DFT results

| Formula | Space group | Case | experimental value | Method | Remark | Result |
|---|---|---|---|---|---|---|
| InSe | C2/m | (100) surface | - | r2SCAN+rVV10 | - | ionization potential 5.59 eV |
| boron arsenide (BAs) | P6$_3$/mmc, hexagonal | no spin | BAs (zincblende, F-43m): density = 5.22 g/cm³ (300 K) | r2SCAN+rVV10 | - | calculated density 3.56 g/cm3; cohesive energy 4.35 eV atom⁻¹ |
| In$_2$Zn$_3$O$_4$ | P-3m1, trigonal | no spin | - | r2SCAN meta-GGA | - | V/N 14.1 Å³/atom |
| beta-brass (ZnCu) | Pm-3m, cubic | - | volume = 12.77 Å³/atom (diffraction) | r2SCAN meta-GGA | - | V/N 12.4 Å³/atom |
| CuNiVMg$_3$ | F-43m, cubic | - | - | r2SCAN meta-GGA | - | K$_0$ 76 GPa |
| holmium oxychloride (HoOCl) | P4/ncc, tetragonal | - | - | HSE06 hybrid DFT | 4f levels left out | theoretical bandgap energy 6.25 eV |
| SiB$_5$C | C2/m, monoclinic | - | - | diffusion Monte Carlo on cohesion (with LDA's fixed nodes) | - | atomisation energy per atom calculated with diffusion QMC 6.08 eV atom⁻¹ |
| InZnTe | Pnma, orthorhombic | - | - | r2SCAN+rVV10 | - | V/N 26.7 Å³/atom |
| Nb$_2$RuSr$_2$KO$_9$ | P2/m, monoclinic | - | - | DFT (PBEsol) | - | V/N 12.5 Å³/atom |
| triphosphorus pentanitride (P$_3$N$_5$) | Cmc2$_1$, orthorhombic | no spin | - | r2SCAN+rVV10 | - | theoretical direct band gap 2.65 eV |
| Be$_2$CdO$_3$ | R-3c, rhombohedral | - | - | r2SCAN meta-GGA | - | calculated density 4.12 g/cm3; energy relative to the most stable decomposition products 233 meV atom⁻¹; cohesive energy 5.04 eV atom⁻¹ |
| In$_5$Pd$_7$ | P2/m, monoclinic | - | - | r2SCAN meta-GGA | - | modulus of elasticity in shear 31 GPa; Young's modulus 85 GPa |